## trigonal BiBaAsO6 [P312]
r2SCAN meta-GGA results
a: 5.277 Å
c lattice constant: 5.786 Å
mass density: 6.155 g/cm3
average nearest-neighbour interatomic distance: 1.978 Å

## orthorhombic In3CuLa4 [Pmm2], -0.5% uniaxial strain along [010]
r2SCAN meta-GGA results
a: 4.602 Å
cell parameter along the b axis: 4.772 Å
c lattice constant: 11.30 Å
mass density: 6.447 g/cm3
average nearest-neighbour interatomic distance: 2.995 Å
shortest La nearest-neighbour distance: 3.036 Å

## orthorhombic HfAg2Rb2S4 [C222]
HSE06 hybrid DFT results
a: 6.142 Å
cell parameter along the b axis: 13.63 Å
c lattice constant: 6.114 Å
mass density: 4.500 g/cm3
average nearest-neighbour interatomic distance: 2.695 Å

## monoclinic AlScCs2Te4 [C2], +1% biaxial strain in the (001) plane
r2SCAN meta-GGA results
a: 8.539 Å
cell parameter along the b axis: 13.76 Å
c lattice constant: 6.613 Å
mass density: 3.950 g/cm3
average nearest-neighbour interatomic distance: 3.001 Å
shortest Te nearest-neighbour distance: 2.639 Å

## tetragonal AuPd2Zr [I4/mmm], at 5 GPa
r2SCAN meta-GGA results
a: 4.027 Å
c lattice constant: 8.032 Å
mass density: 12.78 g/cm3
average nearest-neighbour interatomic distance: 2.843 Å
shortest Pd nearest-neighbour distance: 2.843 Å
distance from Pd to its farthest first-shell neighbor: 2.847 Å

## tetragonal Mg5STe4 [I-4m2]
r2SCAN meta-GGA results
a: 4.483 Å
c lattice constant: 31.05 Å
mass density: 3.534 g/cm3
average nearest-neighbour interatomic distance: 2.705 Å

## beta-MgAgSb [P4/nmm]
r2SCAN meta-GGA results
a: 4.396 Å
c lattice constant: 6.889 Å
mass density: 6.334 g/cm3
average nearest-neighbour interatomic distance: 2.890 Å

## monoclinic Zn2Cd3Se4Te [Cm], at 2 GPa
HSE06 hybrid DFT results
a: 21.87 Å
cell parameter along the b axis: 4.223 Å
c lattice constant: 6.009 Å
mass density: 5.670 g/cm3
average nearest-neighbour interatomic distance: 2.523 Å
shortest Se nearest-neighbour distance: 2.449 Å

## rhombohedral Pd3Ca2Si [R-3m]
r2SCAN meta-GGA results
a: 5.601 Å
c lattice constant: 12.04 Å
mass density: 6.511 g/cm3
average nearest-neighbour interatomic distance: 2.701 Å

## rhombohedral MgS [R3m]
r2SCAN meta-GGA results
a: 4.019 Å
c lattice constant: 29.19 Å
mass density: 2.063 g/cm3
average nearest-neighbour interatomic distance: 2.450 Å
measured: MgS (cubic, Fm-3m): density 2.68 g/cm³ (theoretical density)

## hexagonal KIBr2 [P6_3/mmc]
r2SCAN meta-GGA results
a: 5.231 Å
c lattice constant: 16.44 Å
mass density: 2.778 g/cm3
average nearest-neighbour interatomic distance: 2.875 Å

## gamma-CuI [F-43m], at 1 GPa
DFT (PBEsol) results
a: 5.900 Å
mass density: 6.160 g/cm3
average nearest-neighbour interatomic distance: 2.555 Å
shortest I nearest-neighbour distance: 2.555 Å
distance from I to its farthest first-shell neighbor: 2.555 Å
change in cell volume: -1.843 %
measured: CuI (cubic, F-43m) at ambient pressure: density 5.62 g/cm³; CuI (zincblende (B3), F-43m) at ambient pressure: a = 6.04 Å (298 K)

## triclinic GaPOS3 [P1]
r2SCAN meta-GGA results
a: 5.265 Å
cell parameter along the b axis: 5.624 Å
c lattice constant: 5.679 Å
mass density: 2.794 g/cm3
average nearest-neighbour interatomic distance: 1.855 Å
mean bond length at the S site for 2-fold coordination: 2.162 Å

## trigonal Ga3InTe2S2 [P3m1], at 6 GPa
r2SCAN+D3(BJ) results
a: 3.763 Å
c lattice constant: 15.38 Å
mass density: 5.665 g/cm3
average nearest-neighbour interatomic distance: 2.457 Å
shortest S nearest-neighbour distance: 2.364 Å
distance from S to its farthest first-shell neighbor: 2.364 Å

## WPO4 [Amm2]
r2SCAN meta-GGA results
remark: doubtful: two programs disagree under PBEsol
a: 6.490 Å

## orthorhombic Pt2Ta [Cmcm]
r2SCAN meta-GGA results
a: 8.440 Å
cell parameter along the b axis: 4.808 Å
c lattice constant: 4.765 Å
mass density: 19.62 g/cm3
average nearest-neighbour interatomic distance: 2.718 Å
measured: a = 8.403, b = 4.785, c = 4.744 Å (diffraction, on the paper's own axes)